Simulation summary

Within GGA-PBEsol, the point defect Si_Ga (site 1 of 2) in InGa2AlAs4 (indium gallium aluminum arsenide) [Pmm2, no. 25] (1 in 8) is found to have a calculated widest gap in the density of states around EF of 0.352 eV and a calculated energy of the lowest unoccupied state relative to the highest occupied state of 0.000 eV.
Within r²SCAN, the (101) surface of Fe3B2 [P4/mbm] (7.5 Å film) (remark: doubtful) is found to have an E_surf of 3.00 J/m².
Within HSE06, Ga2Al2NP3 [Cm, no. 8] is found to have a lattice parameter a of 12.21 Å, a unit-cell parameter b of 3.663 Å, a unit-cell parameter c of 6.369 Å, a calculated density of 3.559 g/cm³, a mean nearest-neighbor separation of 2.145 Å and a β (conventional cell) of 100.5 deg.
Within MACE-MPA-0 (machine-learned potential), Ti6WO12 [R-3] is found to have a frequency of the lowest Γ-point optical mode (negative values denote imaginary frequencies) of 97.84 cm-1.
The point defect Ag_Hg (site 2 of 4) in BeHg2Te3 (beryllium mercury telluride) [P3m1, no. 156] (25% Ag) was studied in vdW-DF3-opt2, where its calculated energy of the lowest unoccupied state relative to the highest occupied state equals 0.000 eV.
Within GGA-PBEsol, a (100) film of SrInN (about 10 Å thick (on the ordered crystal's own axes), with Tl for the outermost In) is found to have a mean nearest-neighbor separation of 2.215 Å, a z_max − z_min of the atomic positions of 8.166 Å and a nearest-neighbor distance between a substituted site and the rest of the film of 2.103 Å.
The (010) facet of TiFeSi (titanium iron silicide) [Pnma, no. 62] (7.7 Å film) was studied in GGA-PBEsol, where its net spin moment equals 0.17 Bohr magnetons per atom.
the Y-Ni-Al-Tl compound YNi3AlTl [Imma, no. 74] was studied in LAK, where its calculated energy gap equals 0.00 eV.
The (001) facet of MgNb2S4 (magnesium niobium sulfide) [Pnnm, no. 58] (8.4 Å film) was studied in r²SCAN, where its mean nearest-neighbor separation equals 2.431 Å, its film thickness t from the outermost nuclear positions equals 7.371 Å and its shortest interatomic distance equals 2.362 Å.
The (10-10) surface of delafossite AgAlO2 [R-3m] (6.7 Å film) was studied in HSE06, where its calculated energy gap equals 0.00 eV. Measurements on bulk AgAlO2 (3-layer polytype, R-3m) find a band gap of 3.2 eV (powder, diffuse reflectance).
The (100) facet of Mg-La-Ag compound Mg5La6Ag [Cmmm, no. 65] (8.2 Å film) was studied in BEEF-vdW (remark: doubtful: it includes the strain energy of another functional's geometry), where its E_surf equals 0.84 J/m².
MnVB6 (manganese vanadium boride) [Cm, no. 8] was studied in WC, where its net spin moment equals 0.10 Bohr magnetons per atom.